Relaxed structures from a DFT study of Cr on C's site in Si2CN4 (Aea2)

They can include metastable forms and reference structures, such as a clean host or a free molecule. Learned potentials proposed many of the starting structures, and made any amorphous part.

A periodic cell (C23CrN96Si48, atomic moments summing to 1.6 μB), relaxed in r2SCAN:
168
Lattice="0 -13.9259 0 0 0 -14.5487 10.9346 -6.963 -7.2743" pbc="T T T"
N 10.778 -19.526 -21.242
N 10.267 -16.928 -21.085
Cr 10.391 -7.167 -20.815
Si 8.84 -9.752 -19.472
N 8.863 -7.965 -19.506
Si 7.625 -18.045 -19.371
Si 10.385 -16.718 -19.389
C 8.283 -6.897 -19.247
N 10.652 -15.108 -18.979
C 10.925 -13.938 -18.989
N 7.825 -5.816 -19.03
N 7.526 -10.508 -18.654
N 10.294 -10.171 -18.662
N 6.139 -17.63 -18.627
N 8.888 -17.159 -18.633
Si 8.723 -16.711 -16.971
Si 7.702 -11.025 -17.007
Si 4.93 -9.757 -16.97
Si 10.451 -9.78 -16.987
Si 5.986 -4.099 -16.956
N 8.089 -12.671 -16.89
N 8.332 -15.073 -16.765
C 8.21 -13.873 -16.846
N 10.813 -8.14 -16.781
N 5.292 -8.123 -16.716
C 5.452 -6.927 -16.748
N 5.622 -5.734 -16.731
N 7.505 -17.672 -16.214
N 10.236 -17.071 -16.215
N 6.184 -10.707 -16.243
N 3.421 -10.14 -16.227
N 8.932 -10.108 -16.227
N 4.773 -3.148 -16.207
Si 6.029 -11.101 -14.571
Si 2.263 -4.225 -14.551
Si 7.666 -18.052 -14.543
Si 4.927 -16.732 -14.529
Si 10.398 -16.732 -14.534
Si 0.484 -11.1 -14.498
Si 3.258 -9.82 -14.543
Si 8.764 -9.764 -14.547
N 5.692 -12.738 -14.351
N 10.77 -15.108 -14.268
C 5.493 -13.925 -14.324
N 8.395 -8.138 -14.283
C 2.844 -7.006 -14.323
C 8.22 -6.946 -14.319
N 2.843 -5.8 -14.349
N 8.047 -5.753 -14.303
N 0.185 -1.482 -14.3
N 5.304 -15.113 -14.239
N 2.862 -8.209 -14.234
N 6.151 -17.709 -13.794
N 8.886 -17.096 -13.785
N 2.045 -10.79 -13.8
N 7.539 -10.734 -13.813
N 4.788 -10.167 -13.815
N 10.274 -10.136 -13.8
N 0.711 -4.07 -13.805
N 3.411 -3.174 -13.791
Si 8.734 -16.759 -12.101
Si 2.188 -11.122 -12.122
Si 7.679 -11.117 -12.137
Si 4.938 -9.798 -12.141
Si 10.427 -9.804 -12.117
Si 0.585 -4.221 -12.099
Si 6.002 -4.158 -12.121
Si 3.282 -2.814 -12.117
C 8.207 -13.941 -11.881
N 8.039 -12.747 -11.886
N 5.314 -8.172 -11.881
C 5.465 -6.976 -11.9
N 5.618 -5.781 -11.859
N 2.933 -15.119 -11.81
N 8.375 -15.134 -11.818
C 2.738 -13.931 -11.846
N 2.539 -12.742 -11.807
N 10.807 -8.185 -11.831
N 0.255 -5.803 -11.633
N 7.517 -17.739 -11.365
N 10.244 -17.148 -11.361
N 6.162 -10.754 -11.389
N 0.687 -10.706 -11.372
N 3.424 -10.156 -11.386
N 8.904 -10.162 -11.384
N 2.083 -3.791 -11.363
N 4.799 -3.18 -11.369
Si 7.666 -18.124 -9.691
Si 10.402 -16.82 -9.678
Si 4.966 -16.74 -9.698
Si 0.52 -11.073 -9.701
Si 5.993 -11.105 -9.714
Si 3.263 -9.777 -9.717
Si 8.77 -9.839 -9.697
Si 2.242 -4.137 -9.688
C 0.011 -13.903 -9.5
C 5.48 -13.923 -9.466
N 2.889 -8.148 -9.467
C 8.243 -7.018 -9.45
C 2.762 -6.949 -9.459
N 7.995 -5.838 -9.453
N 10.776 -15.202 -9.399
N 5.359 -15.121 -9.432
N 0.129 -12.704 -9.45
N 5.6 -12.723 -9.437
N 8.487 -8.199 -9.383
N 2.639 -5.751 -9.389
N 7.504 -10.756 -8.963
N 2.039 -10.728 -8.951
N 10.253 -10.323 -8.973
N 4.779 -10.126 -8.96
N 6.161 -17.728 -8.932
N 8.886 -17.172 -8.933
N 0.724 -3.772 -8.944
N 3.449 -3.154 -8.944
Si 8.722 -16.743 -7.274
Si 2.201 -11.085 -7.276
Si 7.668 -11.127 -7.294
Si 10.5 -9.976 -7.307
Si 4.934 -9.761 -7.287
Si 0.562 -4.136 -7.271
Si 5.995 -4.128 -7.252
Si 3.286 -2.789 -7.274
N 8.17 -15.16 -7.073
C 8.092 -13.957 -7.077
N 2.885 -15.097 -7.015
C 2.736 -13.902 -7.045
N 7.989 -12.758 -7.023
N 2.583 -12.708 -7.016
N 5.297 -8.132 -7.018
C 0.018 -6.954 -7.029
C 5.431 -6.934 -7.027
N 0.201 -5.763 -7.005
N 5.567 -5.737 -6.965
N 8.939 -10.223 -6.559
N 7.531 -17.756 -6.504
N 0.688 -10.738 -6.52
N 6.17 -10.705 -6.537
N 3.424 -10.121 -6.527
N 2.081 -3.775 -6.532
N 4.805 -3.115 -6.511
Si 6.034 -11.013 -4.854
Si 2.244 -4.131 -4.858
Si 4.928 -16.658 -4.835
Si 0.537 -11.126 -4.847
Si 3.252 -9.775 -4.847
N 5.266 -15.017 -4.585
C 5.527 -13.838 -4.596
N 0.201 -12.761 -4.61
N 2.863 -8.15 -4.592
C 2.767 -6.948 -4.625
N 2.679 -5.745 -4.599
C 0.036 -0.029 -4.61
N 5.801 -12.662 -4.548
N 2.047 -10.754 -4.092
N 4.776 -10.108 -4.102
N 0.714 -3.828 -4.123
N 3.421 -3.125 -4.095
Si 0.58 -4.236 -2.458
Si 2.201 -11.127 -2.411
Si 3.251 -2.813 -2.406
C 2.733 -13.936 -2.168
N 2.633 -12.735 -2.169
C 0.066 -7.059 -2.212
N 0.302 -5.88 -2.242
N 2.854 -15.132 -2.116
N 0.683 -10.817 -1.652
N 2.068 -3.832 -1.676

A periodic cell (C23CrN96Si48, charge -2, atomic moments summing to 1.6 μB), relaxed in r2SCAN with forces of up to 0.19 eV/Å left:
168
Lattice="0 -13.9259 0 0 0 -14.5487 10.9346 -6.963 -7.2743" pbc="T T T"
N 10.87 -8.34 -21.576
N 10.244 -16.876 -21.103
Cr 10.278 -6.999 -20.648
C 8.62 -6.789 -19.574
Si 8.796 -9.722 -19.467
Si 7.652 -18.255 -19.383
Si 10.338 -16.715 -19.398
N 8.736 -8.09 -19.368
N 10.561 -15.088 -18.971
N 7.765 -5.959 -19.029
N 8.863 -17.202 -18.655
N 7.519 -10.659 -18.669
N 10.259 -10.267 -18.655
Si 8.699 -16.781 -17.003
Si 7.691 -11.091 -17.023
Si 4.954 -9.767 -16.999
Si 10.419 -9.805 -17.021
Si 5.978 -4.156 -16.981
C 8.18 -13.943 -16.803
N 8.059 -12.74 -16.8
N 10.799 -8.168 -16.781
N 5.362 -8.149 -16.759
N 8.297 -15.144 -16.748
C 5.456 -6.947 -16.744
N 5.52 -5.747 -16.637
N 7.491 -17.732 -16.215
N 10.217 -17.122 -16.227
N 6.173 -10.743 -16.249
N 8.917 -10.162 -16.232
N 3.434 -10.103 -16.245
N 4.785 -3.145 -16.229
Si 10.378 -16.755 -14.559
Si 4.936 -16.717 -14.556
Si 6.012 -11.087 -14.575
Si 8.761 -9.793 -14.567
Si 3.286 -9.734 -14.569
Si 2.243 -4.127 -14.559
Si 7.648 -18.082 -14.547
Si 0.492 -11.049 -14.486
C 2.896 -6.898 -14.363
N 2.848 -5.696 -14.357
N 5.367 -15.104 -14.281
N 10.74 -15.12 -14.309
C 5.495 -13.907 -14.323
N 5.638 -12.71 -14.3
N 8.405 -8.161 -14.306
N 2.973 -8.099 -14.312
C 8.205 -6.972 -14.315
N 8.008 -5.783 -14.253
N 0.042 -12.508 -13.896
N 6.138 -17.706 -13.799
N 8.873 -17.118 -13.796
N 7.528 -10.745 -13.818
N 2.053 -10.636 -13.811
N 10.267 -10.162 -13.805
N 4.802 -10.116 -13.821
N 0.707 -3.989 -13.823
N 3.414 -3.093 -13.802
Si 2.176 -11.05 -12.159
Si 8.725 -16.772 -12.116
Si 7.664 -11.114 -12.143
Si 4.933 -9.766 -12.142
Si 10.414 -9.815 -12.124
Si 0.58 -4.207 -12.129
Si 5.982 -4.13 -12.124
Si 3.274 -2.746 -12.124
N 8.357 -15.14 -11.856
C 2.761 -13.855 -11.881
C 8.177 -13.948 -11.901
N 7.995 -12.756 -11.891
N 2.592 -12.664 -11.865
N 10.777 -8.184 -11.865
N 5.327 -8.143 -11.874
C 5.452 -6.944 -11.892
N 2.963 -15.044 -11.812
C 0.01 -6.984 -11.76
N 5.577 -5.747 -11.849
N 0.401 -5.845 -11.738
N 7.506 -17.738 -11.376
N 10.236 -17.138 -11.369
N 6.151 -10.736 -11.397
N 0.692 -10.648 -11.377
N 8.896 -10.182 -11.389
N 3.42 -10.104 -11.388
N 2.076 -3.732 -11.379
N 4.793 -3.135 -11.377
Si 7.66 -18.127 -9.698
Si 10.384 -16.79 -9.681
Si 4.962 -16.73 -9.697
Si 0.515 -11.092 -9.733
Si 5.97 -11.092 -9.721
Si 8.751 -9.852 -9.695
Si 3.247 -9.755 -9.716
Si 2.234 -4.108 -9.713
C 5.448 -13.912 -9.482
N 0.184 -12.738 -9.504
N 5.528 -12.71 -9.498
N 8.399 -8.215 -9.461
C 8.2 -7.028 -9.485
C 2.757 -6.927 -9.474
N 7.979 -5.841 -9.477
C 0.012 -0.008 -9.543
N 5.362 -15.113 -9.409
N 10.689 -15.148 -9.441
N 2.863 -8.129 -9.442
N 2.656 -5.726 -9.443
N 6.153 -17.727 -8.953
N 7.484 -10.78 -8.974
N 2.027 -10.724 -8.962
N 10.227 -10.306 -8.966
N 4.763 -10.113 -8.964
N 0.717 -3.777 -8.957
N 3.441 -3.138 -8.95
N 8.878 -17.177 -8.945
Si 8.686 -16.783 -7.268
Si 7.644 -11.165 -7.295
Si 2.184 -11.092 -7.291
Si 10.425 -9.893 -7.273
Si 4.924 -9.779 -7.279
Si 6.002 -4.165 -7.27
Si 0.563 -4.143 -7.289
Si 3.292 -2.802 -7.272
N 8.068 -15.22 -7.097
C 7.997 -14.018 -7.123
N 7.88 -12.822 -7.104
C 0.009 -6.969 -7.06
N 5.497 -5.763 -7.066
N 2.9 -15.105 -7.001
C 2.729 -13.913 -7.046
N 2.554 -12.721 -7.03
N 5.286 -8.161 -6.984
C 5.408 -6.963 -7.044
N 0.213 -5.78 -7.026
N 7.524 -17.821 -6.524
N 6.132 -10.758 -6.549
N 0.673 -10.743 -6.526
N 8.901 -10.323 -6.54
N 3.401 -10.135 -6.535
N 2.072 -3.778 -6.535
N 4.806 -3.152 -6.529
Si 6.026 -11.073 -4.862
Si 3.255 -9.788 -4.853
Si 2.236 -4.137 -4.859
Si 4.963 -16.729 -4.847
Si 0.529 -11.122 -4.849
N 5.297 -15.091 -4.588
C 5.496 -13.902 -4.611
N 0.182 -12.76 -4.613
N 5.692 -12.712 -4.574
N 2.863 -8.161 -4.595
C 2.758 -6.959 -4.632
N 2.648 -5.759 -4.614
C 0.011 -0.028 -4.624
N 6.146 -17.711 -4.096
N 2.036 -10.749 -4.096
N 4.772 -10.141 -4.119
N 0.709 -3.817 -4.119
N 3.43 -3.148 -4.11
Si 2.196 -11.088 -2.403
Si 0.569 -4.19 -2.438
Si 3.271 -2.787 -2.431
N 2.926 -15.085 -2.185
C 2.749 -13.895 -2.181
C 0.049 -7.017 -2.218
N 0.355 -5.852 -2.221
N 2.609 -12.699 -2.143
N 0.69 -10.739 -1.654
N 2.062 -3.76 -1.687

A periodic cell (C23CrN96Si48, charge -4, atomic moments summing to 1.7 μB), relaxed in r2SCAN:
168
Lattice="0 -13.9259 0 0 0 -14.5487 10.9346 -6.963 -7.2743" pbc="T T T"
N 10.686 -19.459 -21.362
N 10.788 -8.28 -21.401
N 10.303 -16.813 -21.099
C 8.465 -6.984 -19.763
Si 8.736 -9.716 -19.462
Si 7.738 -18.235 -19.428
Si 10.383 -16.698 -19.4
N 8.272 -8.165 -19.168
N 8.021 -5.889 -19.147
N 10.732 -15.105 -18.906
N 6.195 -17.733 -18.663
N 8.888 -17.134 -18.655
N 7.532 -10.775 -18.661
N 10.247 -10.176 -18.651
Si 8.728 -16.77 -16.999
Si 7.686 -11.109 -17.001
Si 4.951 -9.787 -16.97
Si 10.395 -9.776 -17.009
Si 6.031 -4.175 -17.002
C 10.925 -6.957 -16.758
N 8.337 -15.141 -16.699
C 8.191 -13.944 -16.735
N 8.039 -12.747 -16.697
N 5.306 -8.166 -16.676
N 10.774 -8.151 -16.701
C 5.478 -6.973 -16.721
N 5.609 -5.777 -16.668
N 7.523 -17.722 -16.211
N 10.239 -17.108 -16.214
N 6.173 -10.757 -16.222
N 3.439 -10.156 -16.229
N 8.908 -10.172 -16.211
N 4.816 -3.191 -16.23
Si 3.253 -9.81 -14.554
Si 2.221 -4.162 -14.555
Si 7.68 -18.078 -14.542
Si 4.957 -16.773 -14.55
Si 10.393 -16.746 -14.544
Si 0.429 -11.109 -14.515
Si 6.02 -11.117 -14.547
Si 8.748 -9.799 -14.545
N 5.345 -15.141 -14.295
N 10.773 -15.111 -14.291
C 5.501 -13.947 -14.322
N 5.665 -12.752 -14.292
N 2.93 -8.17 -14.294
N 8.375 -8.168 -14.289
C 2.822 -6.97 -14.349
C 8.219 -6.973 -14.315
N 2.739 -5.769 -14.348
N 8.066 -5.778 -14.278
N 6.173 -17.728 -13.782
N 8.889 -17.106 -13.782
N 7.527 -10.753 -13.782
N 2.033 -10.747 -13.82
N 4.782 -10.172 -13.809
N 10.258 -10.148 -13.782
N 0.708 -3.94 -13.816
N 3.44 -3.178 -13.803
Si 2.162 -11.118 -12.161
Si 8.718 -16.781 -12.086
Si 7.689 -11.086 -12.086
Si 4.922 -9.802 -12.134
Si 10.402 -9.787 -12.092
Si 0.538 -4.151 -12.132
Si 6.025 -4.168 -12.095
Si 3.285 -2.809 -12.13
N 2.946 -15.108 -11.852
N 8.335 -15.136 -11.859
C 2.732 -13.923 -11.896
C 8.19 -13.937 -11.88
N 8.041 -12.738 -11.856
N 5.271 -8.171 -11.891
N 10.824 -8.163 -11.884
C 5.438 -6.978 -11.906
N 5.564 -5.781 -11.894
N 2.566 -12.73 -11.848
C 0.012 -6.959 -11.735
N 0.234 -5.775 -11.74
N 10.255 -17.106 -11.381
N 0.688 -10.702 -11.373
N 6.148 -10.75 -11.384
N 3.407 -10.161 -11.389
N 2.066 -3.767 -11.376
N 4.803 -3.176 -11.376
N 7.537 -17.779 -11.345
N 8.896 -10.121 -11.347
Si 10.403 -16.763 -9.69
Si 4.973 -16.745 -9.698
Si 0.52 -11.097 -9.719
Si 5.998 -11.079 -9.699
Si 3.252 -9.779 -9.722
Si 2.213 -4.118 -9.704
Si 7.72 -18.236 -9.623
Si 8.734 -9.67 -9.622
N 10.79 -15.128 -9.503
C 5.421 -13.9 -9.492
N 5.536 -12.7 -9.487
N 2.86 -8.147 -9.479
C 2.722 -6.949 -9.485
N 5.285 -15.097 -9.446
N 0.172 -12.727 -9.441
N 2.574 -5.753 -9.43
N 8.351 -8.121 -9.323
N 7.978 -5.857 -9.253
N 6.174 -17.693 -8.955
N 8.895 -17.088 -8.965
N 7.502 -10.762 -8.968
N 2.035 -10.735 -8.952
N 10.246 -10.235 -8.953
N 4.761 -10.116 -8.958
N 3.44 -3.166 -8.953
N 0.703 -3.753 -8.946
C 8.526 -6.947 -8.726
Si 8.747 -16.727 -7.285
Si 2.2 -11.093 -7.279
Si 7.638 -11.123 -7.293
Si 10.422 -9.806 -7.257
Si 4.926 -9.734 -7.282
Si 0.551 -4.12 -7.276
Si 6.05 -4.127 -7.286
Si 3.305 -2.814 -7.275
N 8.219 -15.136 -7.074
C 7.992 -13.959 -7.098
C 2.737 -13.918 -7.051
N 7.703 -12.792 -7.067
C 0.012 -6.955 -7.053
N 2.897 -15.112 -7.02
N 2.572 -12.724 -7.023
N 5.202 -8.099 -7.03
C 5.417 -6.912 -7.044
N 0.188 -5.762 -7.031
N 5.549 -5.718 -6.997
Cr 9.653 -6.933 -6.944
N 7.543 -17.701 -6.531
N 0.686 -10.742 -6.524
N 6.137 -10.679 -6.527
N 8.921 -10.354 -6.52
N 3.409 -10.127 -6.524
N 2.072 -3.774 -6.528
N 4.817 -3.143 -6.53
Si 6.022 -11.078 -4.861
Si 4.997 -16.752 -4.849
Si 0.536 -11.106 -4.842
Si 3.271 -9.788 -4.841
Si 2.228 -4.13 -4.848
N 5.336 -15.11 -4.573
C 0.019 -13.93 -4.619
C 5.466 -13.91 -4.628
N 0.179 -12.735 -4.606
N 5.58 -12.709 -4.622
N 2.883 -8.159 -4.577
C 2.746 -6.962 -4.624
N 2.598 -5.766 -4.618
N 2.056 -10.76 -4.1
N 4.785 -10.135 -4.096
N 0.715 -3.784 -4.103
N 3.46 -3.179 -4.107
Si 2.19 -11.107 -2.406
Si 0.547 -4.144 -2.415
Si 3.298 -2.824 -2.426
N 2.951 -15.117 -2.192
C 2.753 -13.928 -2.197
N 2.595 -12.734 -2.171
C 0.069 -6.983 -2.238
N 0.304 -5.803 -2.206
N 0.706 -10.718 -1.674
N 2.082 -3.784 -1.684

A periodic cell (C23CrN96Si48, charge -3, atomic moments summing to 0.8 μB), relaxed in r2SCAN:
168
Lattice="0 -13.9259 0 0 0 -14.5487 10.9346 -6.963 -7.2743" pbc="T T T"
N 10.233 -17.006 -21.077
Si 7.651 -18.066 -19.4
Si 10.405 -16.753 -19.393
Si 8.769 -9.769 -19.416
C 8.209 -6.957 -19.174
N 8.378 -8.15 -19.126
N 8.012 -5.769 -19.144
N 10.738 -15.13 -19.04
C 10.924 -13.941 -19.024
N 7.533 -10.729 -18.658
N 10.263 -10.161 -18.652
N 8.875 -17.114 -18.646
Si 8.727 -16.768 -16.971
Si 7.685 -11.112 -16.989
Si 4.942 -9.803 -16.966
Si 10.422 -9.791 -16.983
Si 5.966 -4.141 -16.969
C 8.217 -13.939 -16.754
N 8.077 -12.742 -16.751
C 5.51 -6.984 -16.753
N 8.368 -15.134 -16.697
N 5.391 -8.183 -16.737
N 10.773 -8.166 -16.697
N 5.649 -5.786 -16.717
N 7.498 -17.72 -16.224
N 10.24 -17.134 -16.219
N 6.175 -10.774 -16.228
N 8.904 -10.154 -16.227
N 3.436 -10.126 -16.234
N 4.764 -3.187 -16.227
C 2.409 -13.931 -16.042
Si 4.894 -16.771 -14.554
Si 6.016 -11.16 -14.552
Si 3.303 -9.778 -14.556
Si 8.739 -9.797 -14.552
Si 2.194 -4.175 -14.564
Si 7.639 -18.079 -14.547
Si 10.391 -16.767 -14.547
Si 0.537 -11.056 -14.546
C 2.901 -6.956 -14.359
N 2.66 -5.783 -14.381
N 5.354 -15.171 -14.254
N 10.754 -15.129 -14.299
Cr 1.243 -13.97 -14.294
C 5.511 -13.98 -14.308
C 10.928 -13.936 -14.318
N 5.735 -12.794 -14.299
N 0.189 -12.648 -14.262
N 8.364 -8.169 -14.293
N 3.187 -8.122 -14.283
C 8.202 -6.974 -14.323
N 8.044 -5.78 -14.294
N 0.327 -1.438 -14.299
N 6.128 -17.746 -13.801
N 8.87 -17.117 -13.801
N 7.53 -10.766 -13.797
N 2.022 -10.572 -13.787
N 4.801 -10.217 -13.794
N 10.253 -10.149 -13.798
N 0.645 -4.04 -13.802
N 3.405 -3.224 -13.803
C 2.41 -13.932 -12.526
Si 2.212 -11.184 -12.171
Si 3.193 -2.691 -12.158
Si 8.711 -16.761 -12.123
Si 7.673 -11.106 -12.115
Si 4.923 -9.815 -12.129
Si 10.405 -9.782 -12.12
Si 0.552 -4.201 -12.105
Si 5.943 -4.139 -12.12
N 8.346 -15.125 -11.883
N 2.818 -15.046 -11.945
C 8.198 -13.93 -11.892
N 2.625 -12.76 -11.946
N 5.336 -8.18 -11.884
N 10.767 -8.156 -11.874
C 5.46 -6.979 -11.893
C 10.93 -6.962 -11.889
N 8.06 -12.732 -11.845
N 5.595 -5.779 -11.839
N 0.168 -5.79 -11.644
N 7.478 -17.71 -11.376
N 10.224 -17.112 -11.375
N 6.16 -10.755 -11.365
N 0.689 -10.749 -11.377
N 3.415 -10.149 -11.377
N 8.886 -10.129 -11.374
N 2.054 -3.788 -11.373
N 4.742 -3.147 -11.391
Si 7.643 -18.06 -9.695
Si 4.906 -16.716 -9.726
Si 10.391 -16.743 -9.695
Si 0.542 -11.122 -9.721
Si 5.993 -11.101 -9.691
Si 3.256 -9.79 -9.719
Si 8.744 -9.776 -9.687
Si 2.213 -4.135 -9.713
N 10.672 -15.093 -9.478
C 10.882 -13.909 -9.507
C 2.748 -6.957 -9.457
C 8.196 -6.953 -9.464
C 0.016 -0.011 -9.46
N 5.316 -15.109 -9.402
C 5.461 -13.914 -9.446
N 0.165 -12.742 -9.405
N 5.642 -12.723 -9.396
N 2.898 -8.154 -9.434
N 8.361 -8.147 -9.443
N 2.602 -5.76 -9.409
N 8.003 -5.763 -9.446
N 6.124 -17.694 -8.953
N 8.861 -17.094 -8.953
N 2.035 -10.728 -8.935
N 7.504 -10.724 -8.948
N 10.229 -10.183 -8.949
N 4.769 -10.135 -8.943
N 0.699 -3.791 -8.939
N 3.415 -3.169 -8.937
Si 8.722 -16.723 -7.274
Si 2.196 -11.092 -7.265
Si 7.689 -11.068 -7.274
Si 4.923 -9.767 -7.269
Si 10.498 -9.831 -7.263
Si 0.545 -4.149 -7.266
Si 5.98 -4.111 -7.272
Si 3.257 -2.81 -7.267
C 8.161 -13.901 -7.058
N 2.874 -15.111 -7.005
N 8.274 -15.101 -7.046
C 2.724 -13.915 -7.036
N 2.573 -12.72 -7.007
N 8.037 -12.702 -7.013
N 5.278 -8.131 -7.021
C 5.446 -6.938 -7.047
N 0.167 -5.78 -7.006
N 5.609 -5.744 -7.013
N 7.496 -17.691 -6.524
N 0.684 -10.742 -6.506
N 6.166 -10.708 -6.527
N 3.417 -10.133 -6.505
N 8.917 -10.116 -6.538
N 2.05 -3.782 -6.507
N 4.763 -3.158 -6.505
Si 6.015 -11.084 -4.854
Si 4.912 -16.715 -4.819
Si 0.54 -11.105 -4.82
Si 3.254 -9.793 -4.812
Si 2.223 -4.107 -4.813
N 5.373 -15.104 -4.615
C 5.5 -13.907 -4.629
N 0.131 -12.729 -4.6
N 5.667 -12.714 -4.614
N 2.901 -8.144 -4.576
C 2.755 -6.945 -4.599
N 2.613 -5.746 -4.574
N 6.133 -17.71 -4.099
N 2.045 -10.76 -4.071
N 4.792 -10.134 -4.102
N 0.683 -3.787 -4.108
N 3.398 -3.099 -4.067
Si 2.213 -11.204 -2.36
Si 0.538 -4.133 -2.425
Si 3.22 -2.659 -2.349
N 0.143 -5.76 -2.214
N 2.598 -12.758 -2.062
N 2.946 -15.036 -1.964
N 0.691 -10.666 -1.679
N 2.037 -3.792 -1.686

A periodic cell (C23CrN96Si48, charge -1, atomic moments summing to 0.8 μB), relaxed in r2SCAN:
168
Lattice="0 -13.9259 0 0 0 -14.5487 10.9346 -6.963 -7.2743" pbc="T T T"
N 10.25 -16.978 -21.097
Cr 10.301 -7.065 -20.628
C 8.568 -6.787 -19.683
Si 7.638 -18.201 -19.416
Si 10.355 -16.737 -19.399
Si 8.836 -9.695 -19.437
N 8.989 -7.998 -19.336
C 10.92 -13.942 -19.136
N 7.767 -5.942 -19.15
N 10.585 -15.097 -19.038
N 8.876 -17.224 -18.652
N 7.518 -10.539 -18.651
N 10.276 -10.236 -18.635
Si 8.709 -16.762 -17.001
Si 7.694 -11.055 -17.014
Si 4.94 -9.764 -16.981
Si 10.437 -9.799 -16.987
Si 5.986 -4.138 -16.984
C 8.204 -13.911 -16.852
N 8.083 -12.708 -16.87
N 8.326 -15.114 -16.791
N 10.846 -8.174 -16.732
N 5.337 -8.143 -16.745
C 5.46 -6.943 -16.746
N 5.564 -5.744 -16.669
N 7.498 -17.708 -16.218
N 10.222 -17.116 -16.22
N 6.171 -10.733 -16.242
N 3.422 -10.112 -16.224
N 8.922 -10.138 -16.224
N 4.78 -3.152 -16.236
Si 7.657 -18.081 -14.55
Si 4.946 -16.721 -14.564
Si 6.012 -11.09 -14.569
Si 8.76 -9.792 -14.552
Si 2.221 -4.112 -14.561
Si 10.39 -16.766 -14.545
Si 3.287 -9.74 -14.548
Si 0.526 -11.119 -14.446
N 5.361 -15.106 -14.29
N 10.76 -15.138 -14.284
C 5.488 -13.908 -14.331
N 5.626 -12.711 -14.309
N 8.402 -8.166 -14.267
N 2.962 -8.107 -14.281
C 8.21 -6.976 -14.309
C 2.804 -6.913 -14.315
N 8.019 -5.785 -14.287
N 2.663 -5.717 -14.284
N 6.145 -17.708 -13.805
N 8.883 -17.129 -13.786
N 7.531 -10.761 -13.817
N 2.074 -10.678 -13.789
N 10.273 -10.169 -13.809
N 4.806 -10.116 -13.808
N 0.701 -3.799 -13.818
N 3.424 -3.117 -13.815
N 0.121 -12.576 -13.72
Si 8.74 -16.793 -12.102
Si 2.201 -11.06 -12.124
Si 7.658 -11.148 -12.146
Si 4.948 -9.767 -12.127
Si 10.421 -9.844 -12.126
Si 0.573 -4.172 -12.144
Si 5.985 -4.136 -12.131
Si 3.276 -2.765 -12.136
N 2.901 -15.066 -11.865
C 8.186 -13.976 -11.887
C 2.756 -13.868 -11.873
N 7.969 -12.79 -11.9
C 5.457 -6.949 -11.889
N 0.322 -5.822 -11.895
N 5.561 -5.749 -11.866
N 8.401 -15.161 -11.816
N 2.622 -12.672 -11.808
N 10.781 -8.219 -11.834
N 5.351 -8.15 -11.849
N 7.509 -17.757 -11.377
N 10.243 -17.191 -11.351
N 0.702 -10.664 -11.366
N 6.156 -10.749 -11.384
N 8.901 -10.222 -11.403
N 3.432 -10.101 -11.372
N 2.076 -3.754 -11.389
N 4.796 -3.13 -11.388
Si 7.66 -18.137 -9.7
Si 10.413 -16.851 -9.665
Si 4.957 -16.731 -9.705
Si 0.52 -11.093 -9.716
Si 5.975 -11.097 -9.706
Si 8.739 -9.867 -9.728
Si 3.254 -9.762 -9.697
Si 2.232 -4.126 -9.717
C 0.029 -13.936 -9.509
C 5.45 -13.914 -9.467
N 0.161 -12.735 -9.505
N 5.548 -12.713 -9.459
N 8.395 -8.227 -9.518
C 8.2 -7.038 -9.505
C 2.752 -6.944 -9.468
N 7.989 -5.849 -9.453
N 2.638 -5.745 -9.466
N 10.808 -15.227 -9.404
N 5.347 -15.114 -9.414
N 2.867 -8.143 -9.407
N 6.153 -17.726 -8.964
N 7.489 -10.776 -8.956
N 2.035 -10.741 -8.952
N 10.218 -10.332 -8.99
N 0.718 -3.801 -8.952
N 3.437 -3.152 -8.962
N 8.886 -17.186 -8.949
N 4.77 -10.116 -8.947
Si 8.709 -16.775 -7.283
Si 2.195 -11.101 -7.278
Si 7.644 -11.143 -7.276
Si 10.374 -9.857 -7.337
Si 4.922 -9.767 -7.265
Si 0.565 -4.165 -7.282
Si 5.991 -4.143 -7.282
Si 3.283 -2.805 -7.284
N 10.598 -8.208 -7.243
N 8.199 -15.177 -7.091
C 8.082 -13.98 -7.092
N 5.512 -5.747 -7.052
N 2.865 -15.115 -7.023
C 2.727 -13.919 -7.048
N 7.935 -12.786 -7.044
N 2.585 -12.722 -7.014
N 5.29 -8.146 -6.973
C 0.019 -6.986 -7.039
C 5.412 -6.947 -7.037
N 0.214 -5.796 -7.007
N 7.513 -17.77 -6.541
N 0.677 -10.772 -6.519
N 6.138 -10.738 -6.53
N 8.893 -10.254 -6.524
N 3.403 -10.133 -6.519
N 2.078 -3.791 -6.54
N 4.803 -3.13 -6.534
Si 4.956 -16.701 -4.853
Si 2.246 -4.149 -4.866
Si 0.539 -11.159 -4.842
Si 6.036 -11.042 -4.845
Si 3.244 -9.793 -4.837
N 5.285 -15.056 -4.596
C 5.533 -13.874 -4.597
N 0.211 -12.8 -4.614
N 2.845 -8.169 -4.57
C 2.764 -6.966 -4.616
N 2.684 -5.762 -4.604
C 0.028 -0.065 -4.612
N 5.789 -12.694 -4.539
N 6.149 -17.69 -4.105
N 2.038 -10.772 -4.075
N 4.764 -10.144 -4.102
N 0.714 -3.852 -4.124
N 3.427 -3.137 -4.117
Si 0.562 -4.239 -2.452
Si 2.21 -11.128 -2.387
Si 3.262 -2.811 -2.436
C 2.767 -13.927 -2.169
C 0.086 -7.079 -2.206
N 0.319 -5.896 -2.231
N 2.876 -15.125 -2.141
N 2.687 -12.725 -2.146
N 2.054 -3.793 -1.696
N 0.682 -10.867 -1.624
